tetragonal CsNaSe (space group P4/nmm) by LDA -> volume 31 Å³ per atom [experimental value: volume 33.56 Å³/atom (diffraction)]
monoclinic GaAl$_{3}$SeTe$_{5}$ (space group Pm) by r²SCAN+rVV10 -> volume 29 Å³ per atom
monoclinic In$_{4}$AsP$_{3}$ (space group Cm) by GGA-PBEsol -> volume 26 Å³ per atom
Cu3Au-type NbIr$_{3}$ by MACE-MPA-0 (machine-learned potential) -> volume 15 Å³ per atom [experimental value: volume 14.72 Å³/atom (diffraction)]
Pd2Ni3Sn2 (space group R-3m) by MACE-MPA-0 (machine-learned potential) -> volume 15 Å³ per atom
monoclinic Nb$_{2}$Cu (space group P2$_{1}$/m) by GGA-PBEsol -> volume 15 Å³ per atom
GaAl2Sb3 (space group P3m1), at 8 GPa by GGA-PBEsol -> volume 26 Å³ per atom
rhombohedral In$_{2}$Al$_{2}$P$_{3}$As (space group R3m) by MACE-MPA-0 (machine-learned potential) -> volume 24 Å³ per atom
tetragonal BaCuSn$_{3}$ (space group I4mm), biaxially strained by +1% in the (100) plane by HSE06 -> volume 27 Å³ per atom
orthorhombic Ta$_{6}$V$_{2}$CrCo$_{3}$ (space group Immm) by r²SCAN (remark: doubtful) -> volume 15 Å³ per atom
InGa4As5 (space group R3m) by HSE06 -> volume 24 Å³ per atom
monoclinic HfTaNb$_{7}$ (space group Cm) by GGA-PBEsol -> volume 18 Å³ per atom
trigonal MgZnO$_{2}$ (space group P3m1), superlattice period 2 + 2 by PBEsol+D3(BJ) -> volume 12 Å³ per atom
orthorhombic RaAlInTe$_{4}$ (space group I222) by GGA-PBEsol -> volume 37 Å³ per atom
trigonal Sc$_{3}$C$_{2}$ (space group P$\bar{3}$m1), P = 5 GPa by LDA -> volume 14 Å³ per atom
tetragonal TiSiC$_{2}$ (space group P$\bar{4}$m2), uniaxially strained by -0.5% along [110] by r²SCAN -> volume 12 Å³ per atom
rhombohedral MgSrF$_{2}$ (space group R$\bar{3}$m) by r²SCAN+rVV10 -> volume 19 Å³ per atom
Hg2ZnSe3 (space group P3m1) by CHGNet 0.3.0 (machine-learned potential) -> volume 28 Å³ per atom
monoclinic YAuS$_{2}$ (space group P2/m) by r²SCAN+D3(BJ) -> volume 23 Å³ per atom
rhombohedral Ti$_{2}$Au$_{2}$C (space group R$\bar{3}$m) by LDA -> volume 14 Å³ per atom
tetragonal CaSnS$_{2}$ (space group P4/mmm) by vdW-DF3-opt2 (remark: doubtful: the k-mesh, or the interpolation on it, may be too coarse) -> volume 24 Å³ per atom
orthorhombic Hf$_{4}$Ta$_{4}$SiGe$_{3}$ (space group Amm2) by GGA-PBEsol -> volume 18 Å³ per atom
hexagonal Mo$_{2}$Pt$_{3}$Ni (space group P$\bar{6}$m2) by HSEsol -> volume 14 Å³ per atom
SrGa4O7 (space group C2/c), -0.75% uniaxial strain along [010] by GGA-PBEsol -> volume 14 Å³ per atom [experimental value: unstrained SrGa4O7 (C2/c): volume 14.11 Å³/atom (diffraction)]